Calculated properties

DFT-r2SCAN predicts that Pt3 W1 Zn1 (Imm2) (no spin) has a cell volume per atom of 15 Å^3/atom.

LAK predicts that Cs1 K1 P3 (Fmmm) has a cell volume per atom of 32 Å^3/atom.

r2SCAN+U predicts that F15 Sc3 V2 (Pm) has a cell volume per atom of 16 Å^3/atom.

DFT-r2SCAN predicts that BeVN2 (P63mc) has a cell volume per atom of 8 Å^3/atom.

HSEsol predicts that Ba1 F6 Pb2 (P31c) has a cell volume per atom of 16 Å^3/atom.

DFT-r2SCAN predicts that Ca1 F6 Hf1 (P3) has a cell volume per atom of 20 Å^3/atom.

DFT-r2SCAN predicts that Co1 Cu1 F6 (Pnn2) has a cell volume per atom of 11 Å^3/atom.

DFT-PBE gives F6 K1 V1 (Fm-3m) a cell volume per atom of 23 Å^3/atom.

DFT-r2SCAN predicts that Cl5 Sc1 Sr1 (I4/mmm) has a cell volume per atom of 33 Å^3/atom.

DFT-PBE predicts that Ag1 B1 Ba2 Se4 (I-42m) has a cell volume per atom of 26 Å^3/atom.

r2SCAN+rVV10 predicts that H2 Mg1 Ni1 O4 (P2$_1$/c) has a cell volume per atom of 7 Å^3/atom.

DFT-PBE predicts that Ce3Ni2B2N3 (I4/mmm) has a cell volume per atom of 13 Å^3/atom. Experimentally, Ce3Ni2B2N3 (I4/mmm) has a volume of 13.01 Å³/atom (diffraction).